DFT results

HSE06+D3 run on elemental bromine (#64), under 4 GPa finished: cell length a = 6.285 angstrom, lattice parameter b = 4.053 angstrom, lattice parameter c = 8.428 angstrom, density = 4.945 g/cm3, mean nearest-neighbour (NN) spacing = 2.309 angstrom, shortest bond length from Br to its first coordination sphere = 2.309 angstrom [expt.: Br (Cmce): a = 6.657, b = 4.554, c = 8.707 Å (170 K, diffraction, on the paper's own axes); Br2 (orthorhombic, Cmce) at ambient pressure: density = 4.05 g/cm³ (123 K)]
r²SCAN run on LiAgAl2Sn2Se8 (#44), ε_[001] = +0.5%, uniaxial finished: onset energy of strong light absorption (abs. coeff. 10/μm) = 2.586 eV, reflectance at 589 nm = 25.34 %, RI at 589 nm = 2.985, optical extinction coefficient at a wavelength of 589 nm = 0.335, RI at 193 nm = 1.937, optical extinction coefficient at a wavelength of 193 nm = 2.293